Compound & Space group & System & Theory & Result & lab value \\
\hline
rocksalt VH & - & - & PET-OMat-S (machine-learned potential) & formation energy -0.17 eV per atom & - \\
Ca$_2$GaSb & Amm2 & - & LAK & atomic volume 28.7 A^3/atom & - \\
HfPtSe$_4$ & C2/m & - & rev-vdW-DF2 & atomic volume 23.5 A^3/atom & - \\
Ge2SSe & P4/mmm & - & DFT-r2SCAN & elastic constant C$_{44}$ 35.76 GPa; Poisson's ratio (Hill) 0.187; longitudinal sound velocity v$_l$ (polycrystalline) 5.123 km s⁻¹; speed of sound (shear waves, polycrystal) 3.178 km s⁻¹; Debye temperature from elastic constants 378.2 K & - \\
cubic BaZrO$_3$ & - & -1.2% uniaxial strain parallel to [111] & GW (G₀W₀@PBEsol) & calculated E$_g$ (direct) 4.879 eV & unstrained BaZrO3 (cubic perovskite, Pm-3m): smallest direct gap = 5.3 eV (Γ-Γ) \\
Ag10Cu2Sn3Sb & Pm & +1.6% uniaxial strain along [010] & DFT-r2SCAN & DOS near E$_F$ (about ±0.4 eV) 0.250 states/eV per atom; strain energy 0.970 meV atom⁻¹; uniaxial stress (+ tensile, − compressive) 1.071 GPa & - \\
HfTiGe2Si2 & C2 & - & MACE-MPA-0 (machine-learned potential) & atomic volume 16.0 A^3/atom & - \\
In$_6$GaAs$_7$ & R3m & (0001)-plane biaxial strain: +1%, cell clamped out of plane & DFT-PBE & mean nearest-neighbour (NN) spacing 2.655 Å; minimum first-shell coordination distance d$_{min}$ of In 2.683 Å; first-shell In bond distance (max.) 2.695 Å & - \\
rocksalt HfN & - & - & DFT-r2SCAN & DOS near E$_F$ (about ±0.2 eV) 0.294 states/eV per atom; mean Fermi velocity ⟨v$_F$⟩ 11.20 10⁵ m/s & - \\
TaWSe4 & - & sheet, +2.25% biaxial strain in its plane & DFT-r2SCAN & DOS near E$_F$ (about ±0.2 eV) 0.432 states/eV per atom & - \\
ordered Hf$_{0.5}$Ti$_{0.5}$Ta$_{0.5}$Nb$_{0.5}$O$_4$ & Cmm2 & - & BLYP & DOS near E$_F$ (about ±0.4 eV) 0.471 states/eV per atom; spin polarisation in the vicinity of the Fermi level 42.96 %; max. atomic spin moment m$_s$ 0.678 μB & - \\
ordered Ge$_{0.5}$Si$_{0.5}$O$_2$ & Cmmm & under uniaxial strain of +1.5% in the [100] direction, other dimensions fixed & GLLB-SC & calculated E$_g$ (direct) 4.780 eV & - \\
VS$_2$ & - & two-dimensional (2D) nanosheet & WC & WF 5.49 eV & - \\
InB$_4$AsSb$_4$ & R3m & - & DFT-PBE & density 5.732 g/cm3; mean nearest-neighbour (NN) spacing 2.296 Å; lattice parameter a 3.588 Å; c-axis lattice parameter 56.12 Å; average nearest-neighbor distance at the 4-coordinate B site 2.226 Å & - \\
BaSrNb2O6 & P4/mmm & - & MACE-MPA-0 (machine-learned potential) & atomic volume 13.9 A^3/atom & - \\
InGa4N5 & R3m & -1.5% biaxial strain in the (0001) plane & DFT-r2SCAN & calculated energy gap 1.07 eV & InGa4N5 (alloy, P63mc): band gap = 2.66 eV (film, 45 nm, band-edge photoluminescence peak) \\
sidorenkite (Na$_3$MnCPO$_7$) & - & - & DFT-PBEsol & minimum first-shell coordination distance d$_{min}$ of Mn 2.072 Å; first-shell Mn bond distance (max.) 2.370 Å & - \\
ZrSn$_2$SiO$_8$ & C2/m & - & DFT-PBEsol & calculated E$_g$ (direct) 2.054 eV & - \\
Ag$_6$ZnIn & P4/mmm & - & DFT-PBE & calculated energy gap 0.00 eV & - \\
ScAlN2 & P-6m2 & +1.5% shear strain between [1-100] and [0001] & DFT (LDA) & mean nearest-neighbour (NN) spacing 2.018 Å; minimum first-shell coordination distance d$_{min}$ of Sc 2.018 Å; first-shell Sc bond distance (max.) 2.151 Å & - \\
MgLiSn & F$\bar{4}$3m & - & DFT-PBEsol & frequency of the lowest Γ-point optical mode (negative values denote imaginary frequencies) 155.7 cm^-1 & - \\
Er$_4$EuFe$_2$B$_7$ & Cmmm & - & PBE+U & lattice parameter a 8.069 Å; lattice parameter b 14.25 Å; c-axis lattice parameter 3.764 Å & - \\
L10 NiFe & - & +0.5% uniaxial strain parallel to [100] & DFT-PBE & atomic volume 11.3 A^3/atom & unstrained NiFe (P4/mmm): volume = 11.49 Å³/atom (diffraction) \\
SiO$_2$ & P1 & - & DFT-PBEsol & conduction-band effective mass 0.58 m₀ & SiO2 (amorphous): electron mass = 0.5 m_e (film, tunnelling effective mass, thermally grown thin oxide, Fowler-Nordheim tunnelling) \\
RuIr & P$\bar{6}$m2 & (0001)-plane biaxial strain: -3.6%, cell clamped out of plane & DFT-PBE & DOS near E$_F$ (about ±0.2 eV) 0.919 states/eV per atom; mean Fermi velocity ⟨v$_F$⟩ 5.552 10⁵ m/s; strain energy 102.6 meV atom⁻¹; average in-plane stress (σ$_{xx}$ + σ$_{yy}$)/2 (tensile > 0) -35.97 GPa & - \\
ordered Sc$_{0.25}$In$_{0.5}$Ga$_{0.25}$N & P3m1 & biaxial ε$_∥$ = -2.4%, (0001) plane & WC & calculated E$_g$ (direct) 0.844 eV & - \\
AsF5 & I4/m & - & DFT (LDA) & atomic volume 11.8 A^3/atom & AsF5 (P63/mmc): volume = 15.42 Å³/atom (diffraction) \\
rocksalt CdO & - & - & DFT-r2SCAN & atomic volume 13.2 A^3/atom & volume = 12.94 Å³/atom (diffraction) \\
ordered Ge$_{1.5}$Si$_{1.5}$N$_4$ & Pm & - & DFT-PBE & direction-averaged hole mass m$_h$ (harmonic mean) 1.270 m₀ & - \\
Sn$_5$Cu$_3$O$_8$ & P4mm & - & DFT (LDA) & DOS near E$_F$ (about ±0.4 eV) 0.361 states/eV per atom & - \\
Sb$_2$S$_3$ & R$\bar{3}$m & - & PET-OMat-S+D3(BJ) (machine-learned potential) & polycrystalline shear modulus in the Voigt-Reuss-Hill approximation 19.93 GPa; Hill Young's modulus E$_H$ 50.99 GPa; elastic constant C$_{11}$ 81.45 GPa; elastic constant C$_{12}$ 29.43 GPa; elastic constant C$_{13}$ 24.61 GPa; elastic constant C$_{33}$ 44.23 GPa & - \\
CsScHf2O6 & Amm2 & - & DFT-r2SCAN & direction-averaged hole mass m$_h$ (harmonic mean) 1.838 m₀ & - \\